DFT results

A neutral In-on-P antisite in InAlPAs in R3m (28-atom cell, from the pure elements) was studied in PW91 (remark: doubtful: it includes the strain energy of another functional's geometry), where its formation energy equals 3.60 eV. Within DFT-PBE, a (110) slab of δ-titanium mononitride (film thickness 10.4 Å) (remark: doubtful: it includes the strain energy of another functional's geometry) is found to have a surface energy of 2.67 J/m². Measurements on bulk WS2 (P63/mmc) find a smallest direct gap of 1.98 eV (300 K, A exciton transition energy, exciton binding not added). Within r²SCAN+rVV10, a sheet of 2H-WS2 in P63/mmc (3 layers) is found to have a calculated smallest direct gap of 1.935 eV. Within DFT-PBEsol, HfTiN2 in P4/nmm is found to have a density of states within about 0.4 eV of the Fermi level of 0.374 states/eV per atom. Experimentally, bulk CuInSSe (alloy, I-42d) has a band gap of 1.2 eV. Within DFT-PBE, a (010) slab of CuInSSe in Cc, no. 9 (film thickness 4.1 Å) is found to have a calculated smallest direct gap of 1.335 eV. Within LDA (VWN), a (111) slab of B32 CdLi (film thickness 15.3 Å) is found to have a density of states within about 0.2 eV of the Fermi level of 0.468 states/eV per atom. A (110) film of SrCaPBr (about 9 Å thick (on the ordered crystal's own axes), with Zn for the outermost Ca) was studied in DFT-PBEsol, where its calculated band gap equals 0.00 eV. CdCu₂F₈Zn in I422, no. 97 was studied in PBEsol+U, where its volume equals 11.4 Å³ per atom. A (112̄0) slab of CuPt-type As₂GaIn (film thickness 4.2 Å) was studied in DFT-PBE, where its ionization potential equals 5.06 eV. Sn-site Bi in Si₃Sn in P2₁/m, no. 11 (1 in every 8 substituted) was studied in DFT-PBEsol, where its substitution energy equals 0.81 eV. SSeSn₂ in Pmn2₁, no. 31 was studied in DFT-PBEsol (remark: doubtful: it includes the strain energy of another functional's geometry), where its formation energy equals -0.45 eV per atom. Within hybrid DFT (HSE06), Pb3Hf2TiO9 in P3m1 is found to have a calculated band gap of 4.07 eV. Within PET-OMat-S (machine-learned potential), CGe₇ in P3m1, no. 156 is found to have a formation energy of 0.34 eV per atom. Within DFT-PBEsol, a (110) slab of B₂CoNi₃ in Fmm2, no. 42 (film thickness 3.6 Å) is found to have a calculated band gap of 0.00 eV. Within PBE+D3(BJ), AlF₁₂Ga₃ in Im3̄m, no. 229 (remark: doubtful) is found to have a hole mass (harmonic mean over directions) of 3.305 m_e. Within HSE06@PBE, a sheet of BiSbTe3 is found to have an ionization potential of 5.43 eV.